HISS predicts that NbNi2Sn [Fm-3m] has a calculated band gap of 0.00 eV. When NbNi2Sn (Fm-3m) is measured, the band gap is 0 eV (Heusler, a metal, no gap).
BEEF-vdW predicts that Mg4Ga4P3N [I4mm] (remark: doubtful: the cell and its end members may not have kept one structure) has an alloy formation enthalpy from the P4/nmm parent compounds MgGaN and MgGaP of 61.17 meV per atom.
r²SCAN+D3(BJ) gives C4N6 [Cmce] (at 6 GPa) a lowest Γ-point phonon frequency excluding acoustic modes (imaginary reported as negative) of 93.36 cm-1.
r²SCAN+D4 gives K2NiF4-type Ca2SiO4 [I4/mmm] (+2.4% uniaxial strain along [110], other dimensions held) a lowest Γ-point phonon frequency excluding acoustic modes (imaginary reported as negative) of 181.7 cm-1, a relative permittivity ε_r (electronic contribution, averaged over directions) of 3.497 and an isotropically averaged refractive index n(λ → ∞) of 1.870. Experiment gives unstrained Ca2SiO4 (larnite) a refractive index of 1.715 (at 589 nm, single tabulated value).
DFT (LDA) predicts that Zr6In3CAs2 [Cm] has a V/N of 20.2 Å³/atom.
DFT-PBEsol gives LiYTe2 [R-3m] a V/N of 27.5 Å³/atom.
vdW-DF2 predicts that InAlS3 [R3m] (+0.75% biaxial strain in the (0001) plane) has a V/N of 24.9 Å³/atom.
MS2 predicts that ordered Sn0.25Si0.75 [P3m1] (-1% [0001] uniaxial strain) has a calculated band gap of 0.34 eV.
DFT (LDA) predicts that Tl2HSCl [P4mm] has a ΔE_f of -0.55 eV/atom.
r²SCAN+SOC gives Cu2GeSe2Te [Imm2] a V/N of 23.2 Å³/atom.
DFT-r2SCAN predicts that ZrIn2Ga [I4/mmm] (1.5 GPa) has a V/N of 20.3 Å³/atom.
DFT-PBEsol gives SnSiO4 [Cmmm] (at 10 GPa) a V/N of 9.6 Å³/atom.
DFT-PBEsol gives YGa2Ge2 [P-3m1] a lowest Γ-point phonon frequency excluding acoustic modes (imaginary reported as negative) of 83.33 cm-1, an ab-plane electron-phonon resistivity at 300 K of 14.24 μΩ-cm, a c-axis ρ_e-ph at 300 K of 31.84 μΩ-cm, a λ of 0.340 and an electron mean free path at 300 K of 11.30 nm.
BEEF-vdW predicts that V4CrFe [P4/mmm] ((001) biaxial strain, ε = +2%) has a V/N of 12.8 Å³/atom.
DFT-PBEsol gives Li [Im-3m] a V/N of 20.2 Å³/atom. When it is measured, the volume is 21.05 Å³/atom (20 K, diffraction).
optB88-vdW predicts that NiCuAl [Cmcm] has a V/N of 12.0 Å³/atom.